Calculated properties

Fe2SnSi (P-6m2, #187), under 9 GPa pressure
functional: CHGNet 0.3.0 (machine-learned potential)
volume: 14.1 Å³ per atom

hcp Zr
functional: PET-OMAD-S (machine-learned potential)
minimum optical phonon frequency ω_min at the Γ point (imaginary modes negative): 66.16 cm⁻¹

PbGeC2 (P3m1, #156)
functional: PET-MAD-S 1.6 (machine-learned potential)
G_VRH: 86.78 GPa
E_Hill: 213.3 GPa
stiffness matrix element C11: 251.6 GPa
stiffness matrix element C12: 77.63 GPa
stiffness matrix element C13: 54.47 GPa
stiffness matrix element C33: 306.6 GPa

Pb2Si3C5 (C2, #5)
functional: GGA-PBEsol
remark: doubtful
average electron effective mass: 0.29 m_e

NbTiSi4 (C2/m)
functional: MACE-MPA-0 (machine-learned potential)
G_VRH: 91.55 GPa
E_Hill: 230.9 GPa
isotropic Poisson ratio (VRH): 0.261
longitudinal acoustic velocity (polycrystalline average): 7.689 km s⁻¹
transverse sound velocity v_t of the polycrystalline aggregate: 4.372 km s⁻¹
elastic Debye temperature θ_D: 591.7 K

TiGe2 (Immm, #71)
functional: DFT-LDA
volume: 15.3 Å³ per atom
measured: TiGe2 (Fddd): volume = 15.97 Å³/atom (diffraction)

ZnO (F-43m), -3% biaxial strain in the (110) plane
functional: PET-OMat-S (machine-learned potential)
remark: without LO-TO splitting
maximum zone-center phonon frequency (no LO-TO splitting): 392 cm⁻¹
measured: ZnO (P63mc): highest zone-centre phonon = 552 cm⁻¹ (the silent B1 mode, at 10 K, by inelastic neutron scattering, on a single crystal)

CdBi2S4, isolated sheet
functional: HSEsol
theoretical lowest direct bandgap: 2.136 eV

CdGeS2 (I4/mcm, #140)
functional: rev-vdW-DF2
volume: 25.9 Å³ per atom

β-BiI (C2/m)
functional: DFT-LDA
theoretical lowest direct bandgap: 0.477 eV
measured: band gap = 0.09 eV (ARPES)

In2GaP3 (P3m1, #156)
functional: HSE
theoretical band gap: 1.46 eV

NiSBr, isolated sheet
functional: MS2
electronic DOS in a window of about ±0.2 eV centered on the Fermi energy: 0.367 states/eV per atom

K2WO4 (C2/m, #12), under 3 GPa pressure
functional: GGA-PBEsol
first-shell O bond distance (max.): 1.796 Å
relative volume variation: -8.011 %

Si3P4 (P63/m), at 2 GPa
functional: MACE-MPA-0+D3(BJ) (machine-learned potential)
volume: 20.0 Å³ per atom

VSeO4 (P2_1/c, #14), AFM, alternating (010) planes
functional: GGA-PBEsol
highest spin moment of any atom: 0.637 μ_B
energy difference E − E_FM (reference initialized as FM): 1.08 meV per V atom

SrCu2Sb2 (P-3m1)
functional: r²SCAN
volume: 24.7 Å³ per atom

Li6TeO6 (R-3, #148), +1.2% biaxial strain parallel to (0001)
functional: GGA-PBEsol
remark: doubtful
hole eff. mass (directional harmonic avg.): 6.243 m_e

AgBeN (P2_1/c, #14)
functional: PET-MAD-S 1.6 (machine-learned potential)
G_VRH: 37.58 GPa
E_Hill: 100.7 GPa
isotropic Poisson ratio (VRH): 0.339
longitudinal acoustic velocity (polycrystalline average): 4.963 km s⁻¹
transverse sound velocity v_t of the polycrystalline aggregate: 2.449 km s⁻¹
elastic Debye temperature θ_D: 362.0 K

K3Ag3Bi2 (P-6m2, #187)
functional: r²SCAN
volume: 31.7 Å³ per atom

SnCrMnO4 (P2_12_12_1, #19)
functional: PBE+U
volume: 13.6 Å³ per atom

otavite (CdCO3) (R-3c)
functional: CHGNet 0.3.0 (machine-learned potential)
stiffness matrix element C44: 23.25 GPa
isotropic Poisson ratio (VRH): 0.376
longitudinal acoustic velocity (polycrystalline average): 4.818 km s⁻¹
transverse sound velocity v_t of the polycrystalline aggregate: 2.152 km s⁻¹
elastic Debye temperature θ_D: 314.8 K

tetragonal GeO2, -1.5% uniaxial strain parallel to [001]
functional: GGA-PBE
lattice parameter a: 4.493 Å
unit-cell parameter c: 2.850 Å
mass density: 6.039 g/cm^3
average nearest-neighbour interatomic distance: 1.878 Å
distance from germanium to the closest atom in its first coordination shell: 1.878 Å
first-shell Ge bond distance (max.): 1.954 Å
measured: unstrained GeO2 (P42/mnm): a = 4.395, c = 2.86 Å (X-ray diffraction); unstrained GeO2 (tetragonal, P42/mnm): density = 6.239 g/cm³ (298 K)

1T-HfS2 (P-3m1, #164), -3% biaxial strain parallel to (0001)
functional: PBE+D3(BJ)
strain along the (0001) plane normal: 1.048 %

Na3Cu5O4 (Cm, #8), in the unit cell of In3Cu5O4
functional: GGA-PBEsol
theoretical lowest direct bandgap: 0.507 eV